monoclinic SiBr₂Cl (space group C2/m, monoclinic), under 1.5 GPa; evGW@r²SCAN; theoretical energy band gap 7.3 eV
orthorhombic PdCuZn₂ (space group Pmmn, orthorhombic); DFT-PBEsol; theoretical energy band gap 0.0 eV
trigonal SiSn (space group P3m1, trigonal); DFT-HSE06; theoretical energy band gap 0.9 eV
tetragonal CsRbCl₂ (space group P4/mmm, tetragonal); DD-r²SCANH; theoretical energy band gap 8.4 eV
tetragonal Mg₄IrCu₃ (space group P4/mmm, tetragonal); DFT-PBEsol; theoretical energy band gap 0.0 eV
tetragonal YCuOS (space group P4/nmm, tetragonal), under 5 GPa; DD-RSH-CAM; theoretical energy band gap 3.6 eV
monoclinic tricalcium dinitride (space group C2/m, monoclinic); optB88-vdW; theoretical energy band gap 1.6 eV; vs measured: Ca3N2 (α, anti-bixbyite, Ia-3): band gap 1.55 eV
cubic TaRuAs (space group F4̄3m, cubic); DFT-HSE06; theoretical energy band gap 1.3 eV
SnSi7C8 (space group P-4m2); DD-RSH-CAM; theoretical energy band gap 2.1 eV
rutile-type ruthenia, under biaxial strain of -2.25% in the (001) plane, other dimensions fixed; PBEsol+DMFT; theoretical energy band gap 0.0 eV; vs measured: unstrained RuO2 (P42/mnm): band gap 0 eV (a metal, no gap)
monoclinic ScInAl₂N₄ (space group C2/m, monoclinic), under biaxial strain of +2% in the (001) plane, other dimensions fixed; TPSSh; theoretical energy band gap 2.7 eV
orthorhombic Zn₃Y₆Al₂In (space group Immm, orthorhombic); HSE12s; theoretical energy band gap 0.0 eV
rhombohedral CaYTeSe (space group R3m, rhombohedral); HSE03; theoretical energy band gap 0.0 eV
Ta3MoAu2 (space group Amm2); DFT-r2SCAN; theoretical energy band gap 0.0 eV
tetragonal Zr₄CdGa (space group I422, tetragonal); OFR2; theoretical energy band gap 0.0 eV
YGaO2S (space group P4mm); DD-RSH-CAM; theoretical energy band gap 4.1 eV